First-principles data

In3GaP2As2 in Cm, uniaxial strain ∥ [010]: +0.5% by HSE06@PBE → calculated minimum direct band gap 0.853 eV
sillimanite (Al2SiO5), (100) in-plane biaxial strain of +1.6%, no out-of-plane cell relaxation by HSE06@PBE → calculated minimum direct band gap 6.977 eV [experiment: unstrained Al2SiO5 (Pnma): band gap 9.1 eV (single crystal, XPS valence edge plus core-level electron energy loss onset)]